Calculated properties

## NbRuIr2 (P4/mmm)
r²SCAN results
formation energy: -0.54 eV per atom

## MgZn2O3 (I4/mmm), external pressure of 4.5 GPa
HSE06 results
computed band gap: 3.52 eV
measured: MgZn2O3 (alloy, P63mc): band gap = 3.99 eV (film, optical transmission)